Simulation summary

Task: estimate the PBE0@PBE result for antifluorite dilithium telluride.
Answer: calculated band gap 3.76 eV

Task: estimate the DFT-PBEsol result for fluorite-type Ga2Au (-1.5% isotropic strain within the (001) plane).
Answer: mean atomic volume 18.6 A^3/atom
Experimentally, unstrained Ga2Au (Fm-3m) has a volume of 18.57 Å³/atom (diffraction).

Task: estimate the HSE06@PBE result for chalcopyrite lithium gallium ditelluride (I-42d).
Answer: calculated band gap 2.39 eV
Experiment gives LiGaTe2 (I-42d) a band gap of 2.41 eV (chalcopyrite, single crystal, 298 K).

Task: estimate the DFT (LDA) result for rock-salt calcium monosulfide.
Answer: mean atomic volume 21.7 A^3/atom
In the lab, it shows a volume of 23.03 Å³/atom (diffraction).

Q: What does PET-OMAD-S (machine-learned potential) give for PbFI (P4/nmm)?
A: The mean atomic volume is 26.5 A^3/atom.
Experiment gives it a volume of 26.33 Å³/atom (293 K, diffraction).

Task: estimate the optB88-vdW result for bcc elemental tantalum (+2% isotropic strain within the (001) plane).
Answer: mean atomic volume 18.4 A^3/atom
Measurements on unstrained Ta (Im-3m) find a volume of 18.06 Å³/atom (diffraction).

Q: What does DFT-PBEsol give for TaRhRu2 (P4/mmm)?
A: The elastic modulus C13 is 238.3 GPa, the elastic modulus C33 is 423.7 GPa, the elastic modulus C44 is 212.1 GPa, the orientationally averaged unscreened plasma frequency is 7.080 eV, the Drude plasma frequency for light polarized in the basal plane is 7.080 eV and the ħω_p,c is 7.081 eV.

Task: estimate the revPBE result for ScAuGe (P63mc).
Answer: mean atomic volume 19.4 A^3/atom
Measurements on ScAuGe (P63mc) find a volume of 18.34 Å³/atom (diffraction).

Q: What does DFT (LDA) give for hexagonal cadmium(II) telluride?
A: The vt (polycrystal) is 1.579 km s⁻¹ and the Debye temperature from elastic constants is 163.8 K.
When CdTe (phase not stated) is measured, the Debye temperature is 158 K (low-temperature limit). When CdTe (zincblende, F-43m) is measured, the transverse speed of sound is 1.7 km/s (300 K).

Task: estimate the PET-OMAD-S (machine-learned potential) result for VTaN2 (P-6m2).
Answer: bulk modulus B0 311 GPa

Q: What does DFT-PBE give for hexagonal WC (P-6m2) (-1.2% uniaxial strain along [0001])?
A: The in-plane ρλ product is 21.76 10⁻¹⁶ Ω m², the c-axis resistivity–mean free path product is 30.17 10⁻¹⁶ Ω m², the E_strain is 4.303 meV atom⁻¹ and the σ (uniaxial, tension positive) is -10.87 GPa.

Task: estimate the HSE06@PBE result for hexagonal trilithium antimonide.
Answer: calculated Eg (direct) 2.529 eV
In the lab, Li3Sb (Fm-3m) shows a smallest direct gap of 3.1 eV (film, optical).

Task: estimate the bond-order (force field) result for hexagonal zinc telluride (P6_3mc) (+2.4% strain applied along the [0001] axis).
Answer: mean atomic volume 27.7 A^3/atom
Experiment gives unstrained ZnTe (P63mc) a volume of 27.59 Å³/atom (diffraction).

Q: What does SevenNet-l3i5 (machine-learned potential) give for WGeTa (I4mm)?
A: The polycrystalline shear modulus in the Voigt-Reuss-Hill approximation is 62.53 GPa, the Young's modulus E in the Hill approximation is 172.4 GPa, the elastic modulus C11 is 280.8 GPa, the elastic modulus C12 is 193.8 GPa, the elastic modulus C13 is 226.5 GPa and the elastic modulus C33 is 287.6 GPa.

Q: What does GW (G0W0 from PBE) give for zinc-blende indium monophosphide (F-43m) (-2% strain applied along the [111] axis)?
A: The calculated band gap is 1.13 eV.
Measurements on unstrained InP (sphalerite, F-43m) find a band gap of 1.35 eV (at Γ).

Q: What does PET-MAD-S 1.6 (machine-learned potential) give for Al2PtTi (P3m1)?
A: The mean atomic volume is 15.6 A^3/atom.

Q: What does PBEsol0 give for zinc-blende InSb (F-43m) (at 2 GPa)?
A: The calculated band gap is 1.02 eV.
Measurements on InSb (zincblende, F-43m) at ambient pressure find a band gap of 0.17 eV (300 K).

Q: What does DFT-PBEsol give for AlScYN3 (P3m1)?
A: The E_f is -1.63 eV/atom.

Task: estimate the GW (G0W0 from PBE) result for SnSi5 (I-4m2) (+1.5% biaxial strain in the (001) plane).
Answer: calculated band gap 0.72 eV

Q: What does DFT-PBEsol give for titanium trialuminide (P4/mmm)?
A: The mean atomic volume is 16.1 A^3/atom.

Task: estimate the TPSS result for half-Heusler SnAuMg.
Answer: mean atomic volume 22.6 A^3/atom
Experiment gives it a volume of 21.95 Å³/atom (diffraction).

Task: estimate the PET-OMAD-S (machine-learned potential) result for CrW3 (Fm-3m).
Answer: polycrystalline shear modulus in the Voigt-Reuss-Hill approximation 106.0 GPa, Young's modulus E in the Hill approximation 282.4 GPa, Γ-point frequency of the computational cell's topmost phonon branch 229.6 cm⁻¹, mixing energy relative to Cr and W in the Im-3m structure 74.02 meV atom⁻¹, Poisson's ratio from the Hill-averaged bulk and shear moduli 0.332 and longitudinal wave velocity of the polycrystalline aggregate 4.974 km s⁻¹

Q: What does DFT-PBEsol give for AuRu (P-6m2)?
A: The bulk resistivity × MFP, directional mean is 5.454 10⁻¹⁶ Ω m², the in-plane ρλ product is 6.207 10⁻¹⁶ Ω m², the c-axis resistivity–mean free path product is 4.390 10⁻¹⁶ Ω m², the Poisson's ratio from the Hill-averaged bulk and shear moduli is 0.381, the longitudinal wave velocity of the polycrystalline aggregate is 4.501 km s⁻¹ and the vt (polycrystal) is 1.976 km s⁻¹.

Q: What does PET-OMat-S (machine-learned potential) give for 3R-CaSi2 (R-3m) (-2.4% uniaxial strain along [11-20])?
A: The E_strain is 4.704 meV atom⁻¹ and the σ (uniaxial, tension positive) is -2.837 GPa.